Computed values

At the DFT-r2SCAN level, tetragonal CuMgKC4 (space group P4_222, tetragonal) shows a calculated VBM–CBM gap of 0.95 eV.
According to DFT-r2SCAN, cubic SnNiFe (space group F-43m, cubic) has a D_calc of 7.83 g cm⁻³, an energy above the lowest-energy combination of other phases of 150 meV per atom, a cohesive energy of 4.18 eV/atom and a DOS at E_F of 0.45 per eV per atom.
According to r²SCANh, TiO2(B) (space group C2/m) has a calculated smallest direct band-gap energy E_g,dir of 4.32 eV and a D_calc of 3.75 g cm⁻³. Measurements on it find a density of 3.73 g/cm³ (TiO2(B), monoclinic). Measurements on TiO2 (anatase, I41/amd) find a smallest direct gap of 3.5 eV.
According to r²SCAN+U, monoclinic sodium ferrate(V) (space group C2/c, monoclinic) has a maximum local magnetic moment of 2.69 μ_B, a magnetization of 0.00 T and an energy of the lowest non-ferromagnetic order relative to the ferromagnetic state of -22 meV per magnetic atom.
At the r²SCAN+U level, MnFeSiO4 (space group Pnma) shows a D_calc of 4.23 g cm⁻³ and an energy above the lowest-energy combination of other phases of -5 meV per atom. In experiments on it, the density is 4.249 g/cm³ (olivine, 298 K, X-ray diffraction).
At the r²SCAN+rVV10 level, hexagonal UOF2 (space group P6_3/mmc, hexagonal) shows a formation enthalpy of -3.89 eV/atom. Measurements on UOF2 (phase not stated) find a formation enthalpy of -358.3 kcal/mol (298 K).
At the r²SCANh level, wulfenite (lead molybdate) shows a net spin moment of 0.00 Bohr magnetons per atom.
At the DFT-PBE level, gallium arsenide shows a net spin moment of 0.00 Bohr magnetons per atom.
According to DFT-HSE06, CsSrLaWO6 (space group F-43m) has a calculated VBM–CBM gap of 3.93 eV.
According to DFT-PBE, orthorhombic BeH3PO3 (space group I2_12_12_1, orthorhombic) has a formation enthalpy of -1.42 eV/atom.
According to DFT-HSE06, trigonal ZrSeS (space group P3m1, trigonal) has a calculated VBM–CBM gap of 1.35 eV. Experiment gives ZrSeS (alloy, P-3m1) a band gap of 1.32 eV (optical absorption).
At the DFT-HSE06 level, LiNbO3-type lithium osmate (space group R3c, rhombohedral) shows a maximum local magnetic moment of 1.23 μ_B and a magnetization of 0.00 T.
At the DFT-PBE level, triclinic NaBiI4O12 (space group P1, triclinic) shows a formation enthalpy of -0.57 eV/atom.
According to DFT-r2SCAN, ReAlGe (space group I4mm) has a modulus of elasticity in shear of 164 GPa and a modulus of elasticity of 390 GPa.
According to r²SCAN+U, tetragonal TiCoAs2O6 (space group I-42d, tetragonal) has a net spin moment of 0.00 Bohr magnetons per atom.
According to DFT-r2SCAN, tetragonal AlRe4La2Si3C2 (space group P4mm, tetragonal) has a volume of 15.9 Å^3/atom.